According to PET-OMat-S (machine-learned potential), ordered Mg0.25Zn0.5Hg0.25Te [Pm] has a compression modulus of 37 GPa.
At the PET-OMAD-S (machine-learned potential) level, ordered Si0.5Ge0.5 [Fmmm] shows a volume per atom of 22.5 Å³ per atom.
According to SevenNet-l3i5 (machine-learned potential), Co2AgAl [P3m1] has a volume per atom of 13.8 Å³ per atom.
At the PBEsol level, V2MnOs2 [I4mm] shows a density of states within about 0.4 eV of the Fermi energy of 1.009 states/eV per atom, a highest phonon frequency at q = 0 for the cell used in the calculation of 326.7 1/cm and a mixing enthalpy with respect to I4/mmm V2Mn3 and I4/mmm V2Os3 of -50.39 meV/atom.
At the r2SCAN level, Mg2Cd4S3Se3 [P3m1] (biaxial ε_∥ = +1%, (0001) plane) shows a softest optical mode frequency at q = 0 (negative if unstable) of 25.10 1/cm, a direction-averaged optical dielectric constant of 5.181 and a directionally averaged long-wavelength refractive index of 2.276.
At the BLYP level, SrRuPb2O6 [R-3] shows a volume per atom of 15.9 Å³ per atom.
According to r2SCAN+D3(BJ), ordered Hf0.5Ti0.5SeTe [Pm] (biaxial ε_∥ = +0.5%, (100) plane) has a distance from Te to its farthest first-shell neighbor of 2.881 Å and an ε_zz (z normal to the (100) plane) of -0.320 %.
At the r2SCAN level, MgHfZrPd [P4mm] shows a density of states within about 0.2 eV of the Fermi energy of 0.524 states/eV per atom, a Fermi velocity averaged over the Fermi surface of 4.842 10⁵ m/s, a Drude plasma energy ħω_p averaged over directions of 4.325 eV, a ħω_p,ab of 4.611 eV, an intraband plasma energy for polarisation parallel to the c axis of 3.688 eV and a bulk resistivity × MFP, directional mean of 14.32 10⁻¹⁶ Ω m².
At the LDA level, ordered In0.2Al0.8P [I-4] (remark: doubtful) shows a conduction-band effective mass of 0.33 mₑ.
At the MACE-MPA-0+D3(BJ) (machine-learned potential) level, Na2Al2OSe3 [C2] shows a compression modulus of 39 GPa.
At the PBEsol level, Mg2Hf3Cu [P4/mmm] shows a volume per atom of 19.4 Å³ per atom.
According to LDA, Ta3MoGe2C2 [P3m1] has an E_form of -0.47 eV/atom.
According to PBEsol, BaSr2Bi2 [P-3m1] (on the lattice of BaSr2Sb2) (remark: without LO-TO splitting) has a maximum zone-center phonon frequency (no LO-TO splitting) of 127 1/cm.
At the r2SCAN+SOC level, AgInSn2 [P4/mmm] (+4.5% shear strain between [100] and [001]) (remark: doubtful) shows an energy difference ΔE with respect to the unstrained lattice of 0.194 meV/atom.
According to HSE06, Ir4Cu [I4/m] has a volume per atom of 13.6 Å³ per atom.
According to r2SCAN+D3(BJ), CaThI6 [C2/m] has a unit-cell parameter a of 7.620 Å, a b-axis length of 13.01 Å, a c lattice constant of 7.607 Å, a density of 4.804 g/cm^3, an average nearest-neighbour interatomic distance of 3.073 Å and an angle β between the conventional lattice vectors a and c of 108.6 degrees.
According to vdW-DF2, Si3C [R3m] (at 10 gigapascals) has a density of states within about 0.2 eV of the Fermi energy of 0.130 states/eV per atom.
At the PBEsol level, BaGeSb [P-6m2] shows a softest optical mode frequency at q = 0 (negative if unstable) of 67.10 1/cm.
According to AM05, Zr4PdAu [Cmmm] has a density of states within about 0.2 eV of the Fermi energy of 0.632 states/eV per atom.
At the HSE06 level, K2ZnGeCl6 [R3] (biaxial ε_∥ = -1.5%, (10-10) plane) shows a c lattice constant of 21.97 Å, a density of 2.120 g/cm^3, an average nearest-neighbour interatomic distance of 2.456 Å, a min. Zn–1NN distance of 2.190 Å, a distance from Zn to its farthest first-shell neighbor of 2.193 Å and an ε_zz (z normal to the (10-10) plane) of 1.506 %.
At the optPBE-vdW level, Fe3CoNi2 [Pmmm] shows a density of states within about 0.2 eV of the Fermi energy of 0.920 states/eV per atom, a spin polarization ratio near the Fermi energy of -58.00 % and a largest single-site spin moment (m_max) of 2.610 μ_B.
According to TASK, CaCu5-type SrPt5 (+2.4% biaxial strain parallel to (10-10), zero out-of-plane strain) has a density of states within about 0.2 eV of the Fermi energy of 0.585 states/eV per atom.
According to mTASK, 2H-WSe2 [P63/mmc] (at 0.5 GPa) has a calculated smallest direct gap of 1.718 eV. Experimentally, WSe2 (P63/mmc) at ambient pressure has a smallest direct gap of 1.69 eV (0 K, reflectance of the A exciton).
At the SCAN level, ZnInAlTe4 [I-4] (remark: doubtful: it includes the strain energy of another functional's geometry) shows an E_form of -0.47 eV/atom.